formula; symmetry; case; observed; functional; remark; result
trigonal ordered In0.125Ga0.125Al0.75N; P3m1; Si_Al center (site 5 of 6), 16.7% Si-doped; -; r2SCAN; -; "lattice constant a 3.172 Å; lattice constant c 20.50 Å; mean distance from the doped site to its 4 nearest neighbours 1.865 Å; change in volume per atom 0.310 %"
orthorhombic TaPd6Cu5 intermetallic; Cmmm; (010) facet, 17.6 Å thick film; -; HSE06; doubtful: it includes the strain energy of another functional's geometry; surface energy 1.4 J/m2
hexagonal Zr5AlC2 (zirconium aluminum carbide); P-6m2; V_C⁰ center, 32-atom simulation cell; -; HSE06; -; density of states within about 0.4 eV of the Fermi level 0.413 states/eV per atom
1T-TiS2; -; 2D sheet, 3 monolayers; TiS2 (P-3m1): band gap = 1.0 eV (film, 1 layer, ARPES); r²SCAN+D3(BJ); -; calculated band gap 0.2 eV
monoclinic FeTeO3F(001) surface; P2_1/c; 6.2 Å thick film; -; HSE06; not the ground state; largest spin moment on one atom 3.980 μB
orthorhombic CaMg2Ti2O7 (calcium magnesium titanium oxide); Imm2; -; -; PBE0; -; "calculated widest gap near the Fermi level 4.732 eV; calculated gap between filled and empty levels 4.732 eV"
Cs4RhO4; C2/m; (010) surface, 13.2 Å film; -; r2SCAN; -; surface energy 0.5 J/m2
triclinic GaS2 (gallium sulfide); P-1; 2D sheet, 3 monolayers; -; r²SCAN+D3(BJ); -; calculated smallest direct gap 1.512 eV